{"compound": "CeScGe", "space_group": "I4/mmm", "method": "r²SCAN", "volume [Å³/atom]": 25.2}
{"compound": "Cs2PuCl6", "space_group": "Fm-3m", "method": "r²SCAN+rVV10", "volume [Å³/atom]": 31.8, "experiment": "Cs2PuCl6 (P-3m1): volume = 32.26 Å³/atom (diffraction)"}
{"compound": "LaAsO4", "space_group": "I41/amd", "method": "r²SCAN", "volume [Å³/atom]": 15.0}
{"compound": "Sr2IrPt3Al4", "space_group": "P-4m2", "method": "r²SCAN", "volume [Å³/atom]": 19.4}
{"compound": "Li2Ca3Br8", "space_group": "Cmce", "method": "r²SCAN+rVV10", "volume [Å³/atom]": 29.9}
{"compound": "BiMnInO6", "space_group": "P-31c", "method": "r²SCAN+U", "volume [Å³/atom]": 11.9}
{"compound": "BaZn2Sn2O7", "space_group": "I4/mmm", "method": "r²SCAN", "volume [Å³/atom]": 12.4}
{"compound": "C11H11NO6", "space_group": "P-1", "method": "r²SCAN+rVV10", "volume [Å³/atom]": 9.0}
{"compound": "Sr5Rh", "space_group": "Pnma", "method": "r²SCAN", "volume [Å³/atom]": 43.5}
{"compound": "K2HgZn2Br6", "space_group": "P-1", "method": "r²SCAN+rVV10", "volume [Å³/atom]": 32.5}
{"compound": "BaSrAg2O4", "space_group": "I4/mmm", "method": "r²SCAN", "volume [Å³/atom]": 15.8}
{"compound": "BaIr2BAs", "space_group": "I4mm", "method": "r²SCAN", "volume [Å³/atom]": 19.4}
{"compound": "Ba6Pd2HBr3", "space_group": "C2/m", "method": "r²SCAN+rVV10", "volume [Å³/atom]": 34.5}
{"compound": "CuTi3S6", "space_group": "R-3", "method": "r²SCAN", "volume [Å³/atom]": 17.7}
{"compound": "Sr2PdPt3", "space_group": "R-3m", "method": "r²SCAN", "volume [Å³/atom]": 20.0}
{"compound": "Pd7AgP2", "space_group": "I4/mmm", "method": "r²SCAN", "volume [Å³/atom]": 15.3}
{"compound": "Co3Ge2Si", "space_group": "P1", "method": "r²SCAN", "volume [Å³/atom]": 11.5}
{"compound": "FeCo2Zn", "space_group": "P4/mmm", "method": "r²SCAN", "volume [Å³/atom]": 11.6}
{"compound": "La2Si3", "space_group": "Cmcm", "method": "r²SCAN", "volume [Å³/atom]": 23.3}
{"compound": "SrAuAs2", "space_group": "Cmcm", "method": "r²SCAN", "volume [Å³/atom]": 23.6}
{"compound": "Tl3SiTe3", "space_group": "P-1", "method": "r²SCAN+rVV10", "volume [Å³/atom]": 33.3}
{"compound": "LiSr2TcN4", "space_group": "P21/m", "method": "r²SCAN", "volume [Å³/atom]": 14.7}
{"compound": "La2Rh2O7", "space_group": "Fd-3m", "method": "r²SCAN", "volume [Å³/atom]": 13.0}
{"compound": "C21H13ClO", "space_group": "P-1", "method": "r²SCAN+rVV10", "volume [Å³/atom]": 9.9}
{"compound": "Mg3Ag5", "space_group": "Cmmm", "method": "r²SCAN", "volume [Å³/atom]": 17.8}
{"compound": "Ca4CuAu", "space_group": "C2/c", "method": "r²SCAN", "volume [Å³/atom]": 29.6}
{"compound": "Mg14GaAl", "space_group": "P-6m2", "method": "r²SCAN", "volume [Å³/atom]": 21.5}
{"compound": "Sr2UO5", "space_group": "P21/c", "method": "r²SCAN", "volume [Å³/atom]": 16.3}
{"compound": "Cm4Po3S4", "space_group": "C2/m", "method": "r²SCAN+rVV10", "volume [Å³/atom]": 29.8}
{"compound": "Ti6BSe2", "space_group": "P-62m", "method": "r²SCAN", "volume [Å³/atom]": 14.7}
{"compound": "KNaNpCl6", "space_group": "P-31c", "method": "r²SCAN+U", "volume [Å³/atom]": 32.0}
{"compound": "Cs6K3AlBi4", "space_group": "P63/mmc", "method": "r²SCAN+rVV10", "volume [Å³/atom]": 44.5}